Computed values

Q: What does HSE06 hybrid DFT give for YLuN2 [P-3m1]?
A: The length of lattice vector a is 3.411 Å, the unit-cell edge length c is 16.71 Å, the ρ is 8.635 g/cm3, the mean NN distance is 2.410 Å, the smallest first-neighbour distance of yttrium is 2.424 Å and the longest Y–neighbour distance in the first coordination sphere is 2.426 Å.

Q: What does r2SCAN meta-GGA give for the Nb-Co compound NbCo [No. 51]?
A: The length of lattice vector a is 4.350 Å, the lattice parameter b is 2.726 Å, the unit-cell edge length c is 4.693 Å, the ρ is 9.061 g/cm3, the mean NN distance is 2.587 Å and the minimum Co–neighbor distance d_min is 2.587 Å.

Q: What does r2SCAN meta-GGA give for CrB-type nickel monoboride?
A: The length of lattice vector a is 2.920 Å, the lattice parameter b is 7.307 Å, the unit-cell edge length c is 2.962 Å, the ρ is 7.306 g/cm3 and the mean NN distance is 1.934 Å.
As measured, it has a = 2.925, b = 7.396, c = 2.966 Å (diffraction, on the paper's own axes) and a density of 7.13 g/cm³ (CrB type).

Task: estimate the r2SCAN meta-GGA result for Hf5Se4 [I4/m].
Answer: length of lattice vector a 10.41 Å, unit-cell edge length c 3.516 Å, ρ 10.53 g/cm3 and mean NN distance 2.754 Å

Task: estimate the r2SCAN meta-GGA result for CoRuP2 (cobalt ruthenium phosphide) [No. 11].
Answer: length of lattice vector a 5.193 Å, lattice parameter b 3.331 Å, unit-cell edge length c 5.797 Å, ρ 7.351 g/cm3, mean NN distance 2.259 Å and interaxial angle β in the conventional cell 90.08 degrees

Q: What does r2SCAN+rVV10 give for strontium indium oxide [No. 166]?
A: The length of lattice vector a is 3.739 Å, the unit-cell edge length c is 27.43 Å, the ρ is 5.719 g/cm3 and the mean NN distance is 2.118 Å.

Q: What does DFT (PBEsol) give for the Ta-Nb compound Ta3Nb4 [No. 139]?
A: The length of lattice vector a is 3.277 Å, the unit-cell edge length c is 22.93 Å, the ρ is 12.33 g/cm3 and the mean NN distance is 2.834 Å.

Task: estimate the r2SCAN meta-GGA result for the Nb-Mn-Ru compound Nb5Mn4Ru [No. 123] (under biaxial strain of +3% in the (001) plane).
Answer: length of lattice vector a 3.163 Å, unit-cell edge length c 15.13 Å, ρ 8.617 g/cm3, mean NN distance 2.682 Å, smallest first-neighbour distance of manganese 2.662 Å and longest Mn–neighbour distance in the first coordination sphere 2.712 Å

Task: estimate the DFT (PBEsol) result for the Ni-Pd compound Ni3Pd [No. 139] (spin-unpolarized).
Answer: length of lattice vector a 3.581 Å, unit-cell edge length c 14.30 Å, ρ 10.23 g/cm3 and mean NN distance 2.527 Å

Task: estimate the HSE06 hybrid DFT result for Ba2AcLaO4I2 [Pm] (Amm2 order with 71% unlike pairs).
Answer: length of lattice vector a 6.120 Å, lattice parameter b 6.210 Å, unit-cell edge length c 7.796 Å, ρ 5.838 g/cm3 and mean NN distance 2.682 Å

Task: estimate the DFT (PBE) result for the Ba-Sr-Co-Pb compound BaSrCoPb3 [No. 70].
Answer: length of lattice vector a 9.793 Å, lattice parameter b 16.80 Å and unit-cell edge length c 19.92 Å

Q: What does r2SCAN meta-GGA give for PbTi2NbO6 (lead titanium niobium oxide) [No. 225] (at p = 8 GPa) (remark: doubtful: a missing or small moment may come from starting with too little spin, or none)?
A: The length of lattice vector a is 7.662 Å, the ρ is 7.262 g/cm3, the mean NN distance is 2.074 Å and the mean distance between the niobium site and the 12 closest atoms is 2.709 Å.

Q: What does DFT (PBEsol) give for the Fe-Co-Ga compound Fe3Co2Ga3 [No. 160] (at p = 3 GPa)?
A: The length of lattice vector a is 3.978 Å, the unit-cell edge length c is 19.57 Å, the ρ is 9.188 g/cm3, the mean NN distance is 2.412 Å and the Ga-site bond distance averaged over the first neighbor shell is 2.516 Å.

Task: estimate the r2SCAN+rVV10 result for 2H-tungsten(IV) telluride (at p = 4 GPa).
Answer: length of lattice vector a 3.486 Å, unit-cell edge length c 13.59 Å, ρ 10.19 g/cm3, mean NN distance 2.707 Å, smallest first-neighbour distance of tungsten 2.707 Å and longest W–neighbour distance in the first coordination sphere 2.707 Å
Experimentally, WTe2 (Pmn21) at ambient pressure has a density of 9.43 g/cm³.

Q: What does HSE06+D3 give for C12H12N2Te2 [No. 2] (at p = 2 GPa)?
A: The length of lattice vector a is 6.498 Å, the lattice parameter b is 7.259 Å, the unit-cell edge length c is 7.413 Å, the ρ is 2.553 g/cm3, the mean NN distance is 1.214 Å and the smallest first-neighbour distance of carbon is 1.079 Å.

Q: What does r2SCAN+D3(BJ) give for Nb2GeSe2 [No. 166] ([1-100] axis strained uniaxially by -2.4%)?
A: The length of lattice vector a is 3.568 Å, the unit-cell edge length c is 27.28 Å, the ρ is 6.787 g/cm3, the mean NN distance is 2.575 Å, the smallest first-neighbour distance of selenium is 2.630 Å and the longest Se–neighbour distance in the first coordination sphere is 2.635 Å.

Task: estimate the r2SCAN+D3(BJ) result for RuBi4Br2 [I4/m] (remark: doubtful: the cell's symmetry or starting geometry may have kept it from a lower structure).
Answer: length of lattice vector a 11.39 Å and ρ 8.273 g/cm3

Q: What does HSE06 hybrid DFT give for ZrMgLiNaSe4 [No. 10] ([100] axis strained uniaxially by -1.5%)?
A: The length of lattice vector a is 6.611 Å, the lattice parameter b is 3.909 Å, the unit-cell edge length c is 7.068 Å, the ρ is 4.423 g/cm3, the mean NN distance is 2.728 Å and the smallest first-neighbour distance of zirconium is 2.666 Å.

Task: estimate the DFT (PBEsol) result for Cu2MnGaSe4 [I-42m].
Answer: length of lattice vector a 5.569 Å, unit-cell edge length c 11.01 Å, ρ 5.520 g/cm3 and mean NN distance 2.388 Å

Task: estimate the HSE06+D3 result for carbon ditelluride [No. 60] (under biaxial strain of -1.6% in the (001) plane).
Answer: length of lattice vector a 6.522 Å, lattice parameter b 8.433 Å, unit-cell edge length c 8.251 Å, ρ 3.911 g/cm3, mean NN distance 1.896 Å and smallest first-neighbour distance of carbon 1.896 Å

Q: What does r2SCAN meta-GGA give for Ba2MnTeO6 [I4/mmm] (remark: not the ground state)?
A: The length of lattice vector a is 5.814 Å, the unit-cell edge length c is 8.225 Å, the ρ is 6.607 g/cm3 and the mean NN distance is 2.160 Å.

Q: What does r2SCAN meta-GGA give for ordered Cd0.5Hg0.5Se [No. 123]?
A: The length of lattice vector a is 4.042 Å, the unit-cell edge length c is 5.711 Å, the ρ is 8.380 g/cm3 and the mean NN distance is 2.855 Å.

Task: estimate the DFT (PBEsol) result for lanthanum gallium oxide [No. 74].
Answer: length of lattice vector a 5.466 Å, lattice parameter b 7.734 Å, unit-cell edge length c 5.531 Å, ρ 7.290 g/cm3 and mean NN distance 2.054 Å
Experiment gives LaGaO3 (perovskite, Pnma) a density of 7.208 g/cm³ (from unit-cell volume).

Q: What does r2SCAN+D3(BJ) give for W4Te7S [Pm] (-0.75% biaxial strain in the (001) plane)?
A: The length of lattice vector a is 6.118 Å, the lattice parameter b is 3.428 Å, the unit-cell edge length c is 14.27 Å, the ρ is 9.217 g/cm3, the mean NN distance is 2.683 Å and the smallest first-neighbour distance of tungsten is 2.506 Å.

Q: What does r2SCAN meta-GGA give for LaGeTeO6 [No. 149]?
A: The length of lattice vector a is 5.229 Å, the unit-cell edge length c is 5.209 Å, the ρ is 5.859 g/cm3 and the mean NN distance is 1.989 Å.

Q: What does r2SCAN meta-GGA give for Ta5Ga3 [I4/mcm] (+1.6% biaxial strain in the (110) plane)?
A: The length of lattice vector a is 10.25 Å, the unit-cell edge length c is 5.177 Å, the ρ is 13.61 g/cm3, the mean NN distance is 2.675 Å, the smallest first-neighbour distance of gallium is 2.589 Å and the longest Ga–neighbour distance in the first coordination sphere is 2.993 Å.
In the lab, unstrained Ta5Ga3 (I4/mcm) shows a = 10.22, c = 5.112 Å (single crystal, 293 K, single-crystal X-ray diffraction).

Task: estimate the r2SCAN meta-GGA result for PdInF6 [P-1] (+1.2% uniaxial strain along [100]).
Answer: length of lattice vector a 5.093 Å, lattice parameter b 5.091 Å, unit-cell edge length c 5.587 Å, ρ 5.088 g/cm3, mean NN distance 1.996 Å and smallest first-neighbour distance of palladium 1.969 Å

Q: What does DFT (PBEsol) give for MnCuZn6 [P4/mmm] (+1% biaxial strain in the (001) plane)?
A: The length of lattice vector a is 3.919 Å, the unit-cell edge length c is 6.901 Å, the ρ is 8.001 g/cm3, the mean NN distance is 2.605 Å, the smallest first-neighbour distance of zinc is 2.599 Å and the longest Zn–neighbour distance in the first coordination sphere is 2.771 Å.

Q: What does r2SCAN meta-GGA give for TaMoC2 (tantalum molybdenum carbide) [No. 187]?
A: The length of lattice vector a is 2.976 Å, the unit-cell edge length c is 5.700 Å, the ρ is 11.43 g/cm3, the mean NN distance is 2.215 Å, the smallest first-neighbour distance of tantalum is 2.269 Å and the longest Ta–neighbour distance in the first coordination sphere is 2.269 Å.

Task: estimate the DFT (PBEsol) result for ScHf5 [Cm] (at 1 GPa).
Answer: length of lattice vector a 11.37 Å, lattice parameter b 3.153 Å, unit-cell edge length c 7.406 Å, ρ 12.06 g/cm3, mean NN distance 3.071 Å and mean distance between the hafnium site and the 12 closest atoms 3.121 Å

Task: estimate the r2SCAN meta-GGA result for V2TiSi2C5 [P3m1] (-0.5% biaxial strain in the (0001) plane).
Answer: length of lattice vector a 3.135 Å, unit-cell edge length c 13.22 Å, ρ 3.925 g/cm3, mean NN distance 1.909 Å, smallest first-neighbour distance of carbon 1.860 Å and longest C–neighbour distance in the first coordination sphere 2.097 Å

Task: estimate the r2SCAN meta-GGA result for LaY5Sc2O12 (lanthanum yttrium scandium oxide) [No. 1] (at p = 9 GPa).
Answer: length of lattice vector a 6.488 Å, lattice parameter b 6.486 Å, unit-cell edge length c 6.555 Å, ρ 5.224 g/cm3, mean NN distance 2.126 Å and smallest first-neighbour distance of yttrium 2.174 Å